formula & symmetry & system & method & remark & result & experiment \\
\hline
Lu8Y7AlO16(O2)8 & Cm & - & r²SCAN & - & bulk modulus 157 GPa & - \\
Bi2NiO6(110) & P42/mnm & on: cation, u: Ni 6 & r2SCAN+U with 6 eV on Ni & with the H2O split & adsorption energy of H2O on a metal or metalloid ion -1.94 eV; adsorption energy of CO on a metal or metalloid ion less that of H2O 1.54 eV & - \\
Ca2AsI & R-3m & - & r2SCAN+rVV10 & - & volume 30.4 Å³ per atom & volume 31.10 Å³/atom (diffraction) \\
Ba3In2O5Te & P4/mmm & (001) surface & r²SCAN & may be polar & surface energy 1.05 J/m² & - \\
VMn2B4 & Immm & - & r²SCAN & - & shear modulus 221 GPa; Young's modulus 516 GPa & - \\
CuSbAs2 & P21/c & - & r²SCAN & - & density 5.74 g/cm³; energy above competing phases 33 meV/atom; cohesive energy 3.02 eV/atom; states at Fermi level 0.07 per eV per atom & - \\
pyrochlore Nd2Zr2O7 & - & neutral oxygen vacancy (V(O)) & r²SCAN & 4f moments left out & change of the net moment by a vacancy 0.00 μB & - \\
monoclinic AlNbO4 & - & - & HSE06 & - & computed least direct gap 5.37 eV; computed band gap with spin-orbit coupling 5.11 eV & - \\
BaZn2O3 & Cmc21 & - & r2SCAN for the defects, against the other code's G0W0 band edges & - & p-type doping limit above G0W0's valence-band top 0.90 eV; n-type doping limit below G0W0's conduction-band bottom 0.22 eV & - \\
cubic ZrO2(111) & Fm-3m & - & r²SCAN & - & ionization potential 7.17 eV & - \\
BaSnO3 & R-3 & - & r²SCAN & - & energy of formation -2.35 eV per atom & - \\
Er2SiBr2 & P-3m1 & - & HSE06 & 4f levels left out & computed least direct gap 0.77 eV & - \\